DFT results

CHGNet 0.3.0+D3(BJ) (machine-learned potential) gives inverse perovskite Ca3OSn an atomic volume of 22.1 Å³/atom. Experimentally, it has a volume of 22.59 Å³/atom (diffraction).
PBE+D3(BJ) gives BiSbSeTe2 [R3m] an atomic volume of 30.7 Å³/atom.
PET-OMat-S (machine-learned potential) gives ordered HgS0.5Te0.5 [P3m1] an atomic volume of 31.8 Å³/atom.
r²SCAN+rVV10 predicts that 3R-MoTe2 [R3m] has an atomic volume of 25.8 Å³/atom. As measured, MoTe2 (P63/mmc) has a volume of 24.96 Å³/atom (diffraction).
DFT (PBE) predicts that Dy3NiPd2 [P21/m] has an atomic volume of 21.6 Å³/atom.
DFT-LDA predicts that CdO2Sn [P4mm] has an atomic volume of 16.1 Å³/atom.
LAK predicts that As3GaIn3P [Pmm2] has an atomic volume of 27.6 Å³/atom.
DFT (PBE) predicts that Hg5Zn3S7Se [P3m1] (-0.5% biaxial strain in the (11-20) plane) has an atomic volume of 24.7 Å³/atom.
DFT-LDA gives Na2CuClBr2 [P3m1] an atomic volume of 20.7 Å³/atom.
DFT-LDA predicts that PY [Fm-3m] has an atomic volume of 21.4 Å³/atom. Experiment gives it a volume of 22.57 Å³/atom (diffraction).
PBE+D3(BJ) gives ordered MoS1.25Te0.75 [Pm] (+3% uniaxial strain parallel to [010]) an atomic volume of 20.1 Å³/atom.
DFT (PBEsol) gives trirutile-type MgO6Ta2 an atomic volume of 11.4 Å³/atom. Measurements on MgO6Ta2 (P42/mnm) find a volume of 11.38 Å³/atom (diffraction).
DFT-LDA predicts that TlBiTe2 [R-3m] has an atomic volume of 33.2 Å³/atom.
SevenNet-0 (machine-learned potential) predicts that CaO6SrTi2 [Imm2] has an atomic volume of 11.9 Å³/atom.
PET-OMAD-S (machine-learned potential) predicts that ClHLi2 [P4/mbm] has an atomic volume of 13.5 Å³/atom.
GFN1-xTB (tight binding) gives Nb [Fm-3m] an atomic volume of 19.2 Å³/atom. Experimentally, Nb (Im-3m) has a volume of 17.98 Å³/atom (diffraction).
LAK predicts that Al2LaO6Y [R32] (-1.5% (0001) biaxial strain) has an atomic volume of 10.5 Å³/atom.
DFT (PBEsol) predicts that ordered Cd0.5Zn0.5S [P3m1] has an atomic volume of 21.9 Å³/atom.
PET-MAD-S 1.6 (machine-learned potential) gives zinc-blende CuI (+1% (111) biaxial strain) an atomic volume of 27.5 Å³/atom. Measurements on unstrained CuI (F-43m) find a volume of 27.74 Å³/atom (diffraction).
DFT (PBEsol) gives LaNiZn2 [Cmmm] (+2.4% uniaxial strain parallel to [010]) an atomic volume of 18.8 Å³/atom.
CHGNet 0.3.0 (machine-learned potential) predicts that WNi [P4/mmm] (+1.6% biaxial strain in the (001) plane) has an atomic volume of 13.4 Å³/atom.
DFT (PBEsol) gives MgTi [P4/mmm] an atomic volume of 18.8 Å³/atom.
MACE-MPA-0 (machine-learned potential) gives Ti4ZnPbC2 [P-6m2] an atomic volume of 14.8 Å³/atom.
PET-OMAD-S (machine-learned potential) predicts that MoSe3 [Imma] has an atomic volume of 21.9 Å³/atom.